* NaLi<sub>3</sub>I<sub>4</sub> (#221): HSE06@PBE computed E<sub>g</sub> 4.93 eV
* tetragonal WSi2 (I4/mmm), Sn substituting for Si, 1 in 18: PBE unit cell dimension a 3.256 Å, unit-cell parameter c 7.945 Å, avg. dopant–NN distance (10 neighbors) 2.719 Å, lattice volume change on a per-atom basis 2.616 %
* strontium telluride (SrTe), (110) surface slab, ≈9 Å thick, Sr → Zn substitution at the outermost Sr sites: HSE06 computed E<sub>g</sub> 0.75 eV
* MoReS<sub>4</sub> (#12), isolated sheet, layer count 2: optB88-vdW work function φ 4.65 eV
* hafnium titanate (HfTiO<sub>4</sub>) (#119), (100)-oriented surface, 5.8 Å thick: HSE06 computed E<sub>g</sub> 4.13 eV; vs experiment: HfTiO4 (orthorhombic, Pbcn): optical gap = 3.42 eV (film, annealed, indirect allowed transition, XPS Hf:Ti 0.38:0.62, optical absorption)
* Bi<sub>3</sub>Sb (#8), (010)-oriented surface, 9.1 Å thick: PET-OMAD-S (machine-learned potential) surface energy 0.35 J m-2
* K<sub>4</sub>Na<sub>4</sub>O<sub>2</sub>ICl<sub>3</sub> (#38): LDA electron effective mass 0.37 m_e
* CoAl2 (P-3m1): PET-OMat-S (machine-learned potential) Voigt–Reuss–Hill shear modulus 40.86 GPa, polycrystalline Young's modulus (Hill) 107.7 GPa, c<sub>11</sub> 165.5 GPa, c<sub>12</sub> 85.62 GPa, c<sub>13</sub> 66.66 GPa, c<sub>33</sub> 131.6 GPa
* InGaAl2N4 (I-4), (100) facet, film 11.3 angstroms in thickness: PBE0@PBE computed minimum direct band gap 2.276 eV
* MoPt, (001) surface slab, film thickness ca. 10 Å, Miller–Bravais indices {10-10} in the underlying hexagonal lattice: LDA density of states within about 0.2 eV of the Fermi energy 0.938 states/eV per atom
* SnAsSe<sub>3</sub> (#148), isolated sheet, layer number N = 1: PET-MAD-S 1.6 (machine-learned potential) (remark: doubtful: it includes the strain energy of another functional's geometry) ΔE<sub>f</sub> -0.13 eV atom⁻¹
* Al2PAs (R3m), (11-20) surface, 9.9 Å film: r²SCAN+D4 electron affinity 4.62 eV
* ScTaMo<sub>4</sub> (#216), neutral molybdenum vacancy, 24-atom cell, μ<sub>i</sub> = μ<sub>i</sub>(pure element): MACE-MPA-0 (machine-learned potential) formation enthalpy 2.35 eV
* NaBaBi (#189), (10-10)-oriented surface, 14.8 Å thick: HSE06@PBE valence band maximum below the vacuum level 3.01 eV
* Fe<sub>3</sub>NiB<sub>2</sub> (#63), nickel-site zinc, 1 in every 4 substituted: PBEsol unit cell dimension a 7.067 Å, unit cell dimension b 7.119 Å, unit-cell parameter c 4.166 Å, avg. dopant–NN distance (15 neighbors) 2.491 Å, lattice volume change on a per-atom basis 1.232 %
* TiTa<sub>2</sub>Nb<sub>2</sub>N<sub>5</sub> (#139), neutral nitrogen vacancy (next to 1 Nb, 4 Ta and 1 Ti), 50-atom cell, μ<sub>i</sub> = μ<sub>i</sub>(pure element): PET-OMAD-S (machine-learned potential) formation enthalpy 0.95 eV
* cubic Laves phase TiCo<sub>2</sub>, titanium-site vanadium, 1 in every 8 substituted: PBEsol unit cell dimension a 6.531 Å, avg. dopant–NN distance (16 neighbors) 2.715 Å, lattice volume change on a per-atom basis -0.703 %
* Ti<sub>2</sub>ZnSi (#47): PBEsol average volume per atom 14.4 Å³/atom
* AlInGa4P4As2 (Cm), (010) surface, 5.9 Å film: PBE valence band maximum below the vacuum level 5.18 eV
* double perovskite MgLa<sub>2</sub>TiO<sub>6</sub>, (010)-oriented surface, 5.6 Å thick: PBEsol valence band maximum below the vacuum level 5.27 eV
* L12 Fe<sub>3</sub>Pt (#221): LDA (VWN) density of states within about 0.2 eV of the Fermi energy 1.391 states/eV per atom, degree of spin polarisation around E<sub>F</sub> -10.22 %, max. atomic spin moment m<sub>s</sub> 2.394 μ_B; vs experiment: ordered moment = 2.7 μB (for Fe)
* BaIn4 (I4/mmm), (100) surface, 4.9 Å film: PBE density of states within about 0.2 eV of the Fermi energy 0.783 states/eV per atom
* InAl<sub>2</sub>As<sub>2</sub>P (#156), neutral indium-on-phosphorus antisite defect, 54-atom cell, μ<sub>i</sub> = μ<sub>i</sub>(pure element): r²SCAN (remark: doubtful) formation enthalpy 3.34 eV
* HfO2 (P42/nmc), (100) surface, 7.1 Å film: PBEsol computed E<sub>g</sub> 3.71 eV; vs experiment: bulk HfO2 (P21/c): band gap = 5.9 eV